Formula, Symmetry, lab value, Functional, Remark, Result
Zr2Zn3Al, R-3m, -, PBEsol, the magnetic order is undecided, maximum local magnetic moment 0.18 μ_B; magnetisation μ0M 0.07 T; absolute value of the spin polarization at EF 27 %; magnetic energy difference ΔE = E_other − EFM (lowest-energy other order) 4 meV per magnetic atom
monoclinic YNi3Si2, C2/m, -, r2SCAN, the magnetic order is undecided, maximum local magnetic moment 0.26 μ_B; magnetisation μ0M 0.04 T; absolute value of the spin polarization at EF 0.00 %; magnetic energy difference ΔE = E_other − EFM (lowest-energy other order) 2 meV per magnetic atom
NaFeO2, I-42d, "NaFeO2 (R-3m): saturation moment per atom = 1.25 μB (in a saturating field, pulsed-field magnetization to 25 T); NaFeO2 (β, Pna21): ordered moment = 4.2 μB (for Fe, 290 K)", r²SCAN+U, -, maximum local magnetic moment 3.70 μ_B; magnetisation μ0M 0.00 T; magnetic energy difference ΔE = E_other − EFM (lowest-energy other order) -281 meV per magnetic atom
Ti3In2, R-3m, -, r2SCAN, the magnetic order is undecided, maximum local magnetic moment 1.05 μ_B; magnetisation μ0M 0.00 T; absolute value of the spin polarization at EF 0.00 %